Simulation summary

H4 Ni1 Sr2 (space group No. 139) by DFT-HSE06 => calculated smallest direct gap 1.047 eV
O7 Ta1 Y3 (space group No. 63), biaxially strained by -1% in the (010) plane by DFT-r2SCAN => calculated smallest direct gap 4.042 eV
Na3 Nb1 O8 (space group No. 121) by GW (G0W0 from PBEsol) => calculated smallest direct gap 5.568 eV
C6H3Cl3 (space group C2/c), -2.4% biaxial strain in the (001) plane, other dimensions held by HSE06+D3 => calculated smallest direct gap 4.792 eV, energy relative to the unstrained cell 1.225 meV/atom, mean in-plane stress, positive in tension -0.601 GPa
Hg2 S2 Se1 Zn1 (space group No. 36), constrained to the CdHg$_2$S$_2$Se lattice by DFT-HSE06 => calculated smallest direct gap 0.831 eV
Ni1 P1 S3 (space group No. 12) by r2SCAN+rVV10 => calculated smallest direct gap 1.632 eV; vs expt.: optical gap = 1.6 eV (monoclinic)
As2 Ga3 In2 P3 (space group No. 44) by DFT-HSE06 => calculated smallest direct gap 1.455 eV
Al1 Cl1 S1 (space group No. 160), under uniaxial strain of +1.6% in the [11$\bar{2}$0] direction by HLE17 => calculated smallest direct gap 4.660 eV
C$_6$H$_{16}$O$_{14}$ (space group No. 2), biaxially strained by -1.5% in the (001) plane by HISS => calculated smallest direct gap 8.097 eV, hole mass (harmonic mean over directions) 1.655 m_e
CCl4 (space group Fdd2) by GLLB-SC => calculated smallest direct gap 6.766 eV
Ge1 Pd1 S3 (space group No. 12) by DFT (LDA) => calculated smallest direct gap 1.305 eV
C6 N6 S3 (space group No. 4) by DFT (LDA) => calculated smallest direct gap 1.403 eV
As2 Ba5 O1 Te1 (space group No. 123) by vdW-DF3-opt1 => calculated smallest direct gap 0.507 eV
MgSe (space group R-3m) by MVS => calculated smallest direct gap 3.826 eV; vs expt.: MgSe (zinc blende, F-43m): band gap = 4.05 eV (300 K)
C$_8$H$_6$Se$_2$ (space group No. 14), 1.5 GPa by HISS => calculated smallest direct gap 3.424 eV
Al3 In1 P4 (space group No. 38) by GW (G0W0 from LDA) => calculated smallest direct gap 2.197 eV
Ca2HgC3N6 (space group C2/m) by DFT-r2SCAN => calculated smallest direct gap 2.142 eV
Cd2 Mg6 S5 Te3 (space group No. 156), biaxially strained by -0.5% in the (0001) plane by DFT-HSE06 => calculated smallest direct gap 1.346 eV, hole mass (harmonic mean over directions) 0.376 m_e, energy relative to the unstrained cell 0.418 meV/atom, mean in-plane stress, positive in tension -0.439 GPa
TiSOCl6 (space group P-1), -3% biaxial strain in the (001) plane, other dimensions held by HSE06+D3(BJ) => calculated smallest direct gap 3.677 eV
chalcopyrite MgSiP$_2$ (space group No. 122) by rSCAN => calculated smallest direct gap 1.608 eV; vs expt.: band gap = 2.34 eV (chalcopyrite, UV-vis-NIR transmittance)
F2 O9 Pb2 Ti4 (space group No. 12), biaxially strained by -2% in the (010) plane by optB88-vdW => calculated smallest direct gap 2.602 eV
chalcopyrite ZnSnAs$_2$ (space group No. 122), +1.5% equibiaxial strain in (001), other strain components zero by HSEsol => calculated smallest direct gap 0.390 eV; vs expt.: unstrained ZnSnAs2 (I-42d): band gap = 0.7 eV (polycrystal, thermal gap from Arrhenius slope of high-temperature conductivity)
Ge1 Si5 (space group No. 164), uniaxial strain ∥ [0001]: +2%, transverse dimensions constant by GFN1-xTB (tight binding) => calculated smallest direct gap 0.804 eV
C$_6$HI$_2$N$_3$O$_6$ (space group No. 5), 1.5 GPa by DD-RSH-CAM => calculated smallest direct gap 3.889 eV